Calculated properties

compound, symmetry, system, theory, remark, result, lab value
half-Heusler TiIrSb, F-43m, -, r²SCAN, -, computed band-gap energy 1.08 eV, optical gap = 2.4 eV (diffuse reflectance)
GaGe₃Sb, #74, -, r2SCAN+rVV10, -, density 5.43 g/cc; DOS at the Fermi level 0.05 per eV per atom, -
ordered BaTe₀.₂S₀.₈, #194, -, derived from the RPA on formation and cohesion (on r2SCAN's orbitals), -, mass-specific heat of formation −ΔHf/m from the RPA 2.395 kJ/g, -
Ga₆Mn₂P, #35, -, r²SCAN, -, maximum atomic magnetic moment μ_max 3.72 μB; saturation magnetization 0.02 T; magnitude of the spin polarisation of the Fermi-level density of states 11 %, -
VSr₃Sb₃, #67, -, r²SCAN, -, computed band-gap energy 0.00 eV, -
GaGe₂, #164, -, r²SCAN, -, cell volume per atom 22.1 A^3/atom, -
Ti₄CaK₄Te₉, #156, -, r²SCAN, -, E_f -1.09 eV atom⁻¹, -
Ti₃Zn₂O₈, #143, (101̄0) surface plane, r²SCAN, perhaps lowered by a distortion, surface energy γ 0.76 J/m2, -